First-principles data

When orthorhombic Ag₂HgSiSe₄ [Pmn2₁, #31] (start: r²SCAN) is calculated with derived from DFT (r²SCAN), the band gap of the r2SCAN starting point for G0W0 is 0.43 eV. When tetragonal Fe₆CoSi [P4/mmm, #123] is calculated with r²SCAN+DMFT at 600 K with a fixed double counting, paramagnetic, the paramagnetic DMFT band gap is 0.0 eV, the highest DMFT-calculated instantaneous local moment along the quantization axis is 2.49 Bohr magnetons and the largest PM-state long-lived site magnetic moment along one axis calculated with DMFT is 2.14 Bohr magnetons. We ran r2SCAN meta-GGA on the (001) surface of YPd4Au3 [Pmma] and found that its surface energy is 1.22 J/m². We ran r2SCAN meta-GGA on MoAlGe [P3212] and found that its density ρ is 7.26 g/cc, its decomposition energy (negative if stable) is -12 meV per atom, its cohesive energy Ec is 4.63 eV atom⁻¹ and its DOS(EF) is 0.65 per eV per atom. We ran r2SCAN meta-GGA on monoclinic Na₂Sb₄O₇ [C2/c, #15] and found that its average volume per atom is 18.3 Å³/atom. When it is measured, the volume is 17.61 Å³/atom (diffraction). When TaVGa [Cmcm] is calculated with r2SCAN meta-GGA, the heat of formation is -0.28 eV atom⁻¹. We ran HSE06 hybrid DFT on triclinic NaGdCl₄ [P1̄, #2] and found that its theoretical band gap Eg is 5.79 eV. We ran r2SCAN meta-GGA on tetragonal WSi₂ [I4/mmm, #139] and found that its net magnetization is 0.00 μ_B/atom. When the (101̄) facet of monoclinic CaAl₂O₄ [P2₁, #4] is calculated with r2SCAN meta-GGA, the VBM depth below vacuum is 6.89 eV. We ran r²SCAN+U on Li4Ni3Mn3W2O16 [Cm] and found that its heat of formation is -1.98 eV atom⁻¹. We ran r²SCAN+rVV10 on hexagonal CrNb₄S₈ [P6₃/mmc, #194] and found that its heat of formation is -1.33 eV atom⁻¹. We ran the filling of voids (a learned potential's choice of filling) on Fe4AlGe [C2/m] and found that its inserted N per f.u. is 2. We ran r2SCAN meta-GGA on ilmenite NaSbO₃ [R3̄, #148] and found that its theoretical band gap Eg is 3.61 eV. In the lab, NaSbO3 (R-3) shows a band gap of 3.6 eV (ilmenite). We ran r²SCAN+rVV10 on monoclinic LiBa₂GaS₄ [P2₁/m, #11] and found that its bulk elastic modulus is 47 GPa. We ran r2SCAN meta-GGA on spinel ZnV₂S₄ and found that its modulus of rigidity is 37 GPa and its Young's modulus is 97 GPa. When triclinic C₆H₃N₂SBr [P1̄, #2] is calculated with r²SCAN+rVV10, the average volume per atom is 12.6 Å³/atom. In the lab, it shows a volume of 13.04 Å³/atom (293 K, diffraction).